DFT results

Calculations on the PbCuF4 (010) surface (C2/m) (11.5 Å thick) with LDA+U (remark: doubtful: the cells may differ in a second way, such as a distortion that only some of them made, so their differences needn't come from the stated change) yield an EA of 6.2 eV.

With r²SCAN, we obtain for a Hf-on-Ta substitution (Hf_Ta) in baddeleyite-type TaNO (1/8 substitution) an a-axis length of 5.001 Å, a b-axis lattice constant of 5.089 Å, a lattice parameter c of 5.160 Å, an average of the 7 shortest interatomic distances from the doping site of 2.164 Å and a relative change in mean atomic volume of 1.205 %.

Calculations on a neutral Mg-on-Zn antisite in Sr3Mg9Zn2 (Immm) (42-atom cell, from the pure elements) with r2SCAN+D3(BJ)+SOC (remark: doubtful: it includes the strain energy of another functional's geometry) yield a defect formation energy of 0.2 eV.

Calculations on a neutral missing Ti atom (v_Ti) (12-fold site) in Ti3AlB4 (Pmmm) (32-atom host supercell) with r²SCAN yield a N(E) within ~0.4 eV of EF of 0.368 states/eV per atom.

With MS-B86bl, we obtain for the Sn3Se4 (110) surface (C2/m) (11.5 Å thick) (remark: doubtful: it includes the strain energy of another functional's geometry) a surface energy per unit area of 0.1 J/m2.

Calculations on a Sn-on-Bi substitution (Sn_Bi) in a sheet of NiBi2F8 (1/6 substitution) with PBEsol (remark: not the ground state) yield a net spin magnetisation per cell of 7 μ_B and a maximum site-projected spin moment of 1.678 μ_B.

Calculations on tetragonal SnTiO3 with HSE06 yield a calculated widest gap in the density of states around EF of 2.136 eV and a calculated E_gap (HOMO-LUMO) of 2.136 eV. When SnTiO3 (R-3) is measured, the band gap is 1.82 eV (powder, diffuse reflectance).

With WC, we obtain for a Ga-on-Cd substitution (Ga_Cd) in chalcopyrite CdGeAs2 (1/8 substitution) a calculated E_gap (HOMO-LUMO) of 0.000 eV.

With r²SCAN, we obtain for a neutral missing N atom (Va_N) (next to 2 V and 4 W) in VW3N4 (Pmm2) (32-atom host supercell) an average outward relaxation of the first-neighbor shell around the defect of -0.004 Å and a maximum host-atom displacement of 0.049 Å.

Calculations on Ba3Ag4In2 (C2/m) with TM (remark: doubtful: it includes the strain energy of another functional's geometry) yield a formation enthalpy of -0.2 eV per atom.

Calculations on the SrZrPI (11-20) surface (R3m) (8.1 Å thick) with HSE12s yield a calculated smallest direct gap of 0.227 eV.

With r²SCAN, we obtain for Ga substituting for Ge (4-fold site) in BaIrGe3 (I4mm) (1 in 15) an a-axis length of 4.566 Å, a lattice parameter c of 10.24 Å, an average of the 4 shortest interatomic distances from the doping site of 2.678 Å and a relative change in mean atomic volume of 0.214 %.